First-principles data

Hf4Ru5Ga (P4/mmm) by r²SCAN+SOC => formation energy -0.80 eV per atom
hexagonal Pd₂InTe (P-6m2) by OFR2 => formation energy -0.45 eV per atom
Y2CuInO5 (P3m1) by revTPSS (remark: doubtful: it includes the strain energy of another functional's geometry) => formation energy -2.22 eV per atom
Ti4PbSiN2 (P-6m2) by HSE06 => formation energy -1.09 eV per atom
PtTe2 (P-3m1) by SCAN (remark: doubtful: it includes the strain energy of another functional's geometry) => formation energy -0.53 eV per atom; vs experiment: formation enthalpy -81 kJ/mol (powder, 298.15 K, calorimetry)
Hf2VNiSi4 (Pmm2) by RPA@r²SCAN => formation energy -0.27 eV per atom
TiTa2Mo (Fm-3m) by RPA@r²SCAN => formation energy -0.02 eV per atom
cubic Mn₇Ni (Im-3m) by PET-OMat-S (machine-learned potential) => formation energy 0.07 eV per atom
orthorhombic InGa₂Al₂P₅ (C222₁) by PBEsol => formation energy -0.42 eV per atom
hexagonal CuCo₇ (P-6m2) by r²SCAN => formation energy 0.04 eV per atom
tetragonal SrCuTeF (P4/nmm) by HSE06 => formation energy -2.11 eV per atom
tetragonal Y₂ZnAl (P4/mmm) by HSE06 (remark: doubtful: it includes the strain energy of another functional's geometry) => formation energy -0.46 eV per atom
monoclinic CuMn₂Se₄ (C2/m) by HSE06 => formation energy -0.53 eV per atom
tetragonal HfAgGe₂ (P4/nmm) by LDA => formation energy -0.39 eV per atom
tetragonal Sc₅Co₄Ge (P4/mmm) by PBEsol => formation energy -0.43 eV per atom
orthorhombic Mn₃C (trimanganese carbide) (Pnma) by PBEsol => formation energy -0.21 eV per atom; vs experiment: formation enthalpy -3.6 kcal/mol (298 K)
rhombohedral Cd₂Hg₅S₇ (R3m) by PBEsol => formation energy -0.30 eV per atom
rhombohedral Ta₂NbMo₃ (R-3m) by PBEsol => formation energy 0.04 eV per atom
tetragonal TiNi₆Ga (P4/mmm) by LDA (remark: doubtful: it includes the strain energy of another functional's geometry) => formation energy -0.45 eV per atom
α-dimagnesium tricarbide by r²SCAN => formation energy -0.02 eV per atom; vs experiment: formation enthalpy 79.5 kJ/mol (298 K)
orthorhombic MgAg₃ (Pmmn) by PET-MAD-S 1.6 (machine-learned potential) => formation energy -0.13 eV per atom
Pd6AgAl2 (Fmmm) by r²SCAN+rVV10 => formation energy -0.54 eV per atom
hexagonal PtNi₇ (P-6m2) by PET-OMat-S (machine-learned potential) => formation energy 0.00 eV per atom
rhombohedral Co₃CuAl₃ (R3m) by r²SCAN (remark: doubtful) => formation energy -0.04 eV per atom